DFT results

orthorhombic Ca2 F1 P1 (space group #59) by PET-MAD-S 1.6 (machine-learned potential) -> heat of formation -2.40 eV/atom
β-Ta2N by r2SCAN+SOC (remark: doubtful: it includes the strain energy of another functional's geometry) -> heat of formation -1.03 eV/atom; vs experiment: formation enthalpy -270.7 kJ/mol (298.15 K, combustion bomb calorimetry)
monoclinic ordered Ba2HgAs0.5P1.5 (space group #8) by DFT (r2SCAN) -> heat of formation -1.02 eV/atom
triclinic intermetallic Co2Rh4Ni5 (space group #2) by DFT (r2SCAN) (remark: doubtful) -> heat of formation 0.02 eV/atom